Crystal & Space group & System & Functional & Remark & Result & experimental value \\
\hline
Ni2CuAl & R-3m & - & r²SCAN & - & unit cell dimension a 2.593 angstrom; lattice parameter c 47.98 angstrom & - \\
Al3In2GaP4As2 & Cm & - & MVS & doubtful & effective mass of electrons 0.35 m0 & - \\
Ba2LaRuO6 & R-3 & - & HLE16 & not the ground state & largest on-site spin moment 2.167 μB & Ba2LaRuO6 (P-1): ordered moment 1.96 μB (powder, for Ru, neutron diffraction) \\
AuCu$_{5}$Ga$_{6}$Mn$_{6}$ & P$\bar{6}$2m & middle pair & GGA-PBEsol & - & DOS within ~0.4 eV of E$_{F}$ 0.580 states/eV per atom; spin polarisation near the Fermi level -31.95 %; net μ$_{spin}$ per cell 35.42 μB; largest on-site spin moment 3.065 μB; E$_{int}$ of the pair (< 0 for attraction) 0.040 eV & - \\
AuSiY & Pnma & (001) facet, 11.6 Å thick & GGA-PBEsol & - & work function 3.16 eV & - \\
HfPtSi & Pnma & - & rev-vdW-DF2 & - & theoretical energy of the lowest unoccupied state relative to the highest occupied state 0.000 eV & - \\
Cs2BaThS4 & P2/m & - & r²SCAN & - & unit cell dimension a 7.786 angstrom; length of lattice vector b 4.388 angstrom; lattice parameter c 8.463 angstrom; β (conventional cell) 107.5 ° & - \\
IrNi$_{3}$Sc$_{2}$ & R$\bar{3}$m & point defect V$_{Sc}$[0], cell size N$_{atoms}$ = 24 & HSE & - & DOS within ~0.4 eV of E$_{F}$ 0.619 states/eV per atom & - \\
Al$_{6}$AsP$_{4}$Sb & Pm & point defect V$_{P}$[0] (site 2 of 4), vs. pure elements, 48 atoms/cell & MACE-MPA-0 (machine-learned potential) & - & defect formation energy 3.51 eV & - \\
ordered Ni$_{2}$Ge$_{0.75}$Si$_{0.25}$ & Imm2 & - & OFR2 & - & DOS within ~0.4 eV of E$_{F}$ 0.556 states/eV per atom & - \\
As$_{2}$Ga$_{3}$In$_{2}$Sb$_{3}$ & Imm2 & - & PET-OMAD-S+D3(BJ) (machine-learned potential) & - & E$_{form}$ -0.08 eV per atom & - \\
TiAl3-type Pd$_{3}$Ta & - & point defect Ni$_{Ta}$, on 1 of 9 sublattice sites & PET-OMat-S (machine-learned potential) & - & substitution energy E$_{sub}$ 1.49 eV & - \\
ordered Sn$_{0.2}$Ge$_{0.8}$ & C2/m & point defect V$_{Ge}$[0] (site 4 of 4), cell size N$_{atoms}$ = 30 & GGA-PBEsol & doubtful: it relaxed to a cell whose proportions differ from the given one's by over 8% & DOS within ~0.4 eV of E$_{F}$ 0.247 states/eV per atom & - \\
LaSiZn & P$\bar{6}$m2 & (11$\bar{2}$0) facet, 4.2 Å thick & HSE & doubtful: it includes the strain energy of another functional's geometry & surface energy γ 1.25 J m⁻² & - \\
GdPPt & P$\bar{6}$m2 & (11$\bar{2}$0) facet, 6.2 Å thick & r²SCAN & doubtful: it includes the strain energy of another functional's geometry & surface energy γ 1.47 J m⁻² & - \\
Cs2Bi2O5 & P1 & N substituting for O (site 5 of 5), 5% N & HSE & - & largest on-site spin moment 0.300 μB & - \\